formula & space group & experiment & functional & bulk modulus B [GPa] \\
\hline
RbLuZr2O6 & R-3 & - & DFT-r2SCAN & 54 \\
Ce$_7$Y$_2$Pt$_2$Pa$_2$O$_{24}$ & Imm2, No. 44 & - & DFT-r2SCAN & 186 \\
calcite-type iron borate & - & bulk modulus = 188 GPa (synchrotron powder XRD in a diamond anvil cell at room temperature) & DFT-r2SCAN & 193 \\
FeCo$_5$Ge$_2$ & P4/mmm, No. 123 & - & DFT-r2SCAN & 187 \\
TiV2O6 & Cm & - & r2SCAN+U & 151 \\
YAl$_7$N$_8$ & Pmc2$_1$, No. 26 & - & DFT-r2SCAN & 191 \\
CaSe & P63/mmc & CaSe (Fm-3m): bulk modulus = 51 GPa (equation of state) & DFT-r2SCAN & 52 \\
Y3NbN4 & Cmmm & - & DFT-r2SCAN & 203 \\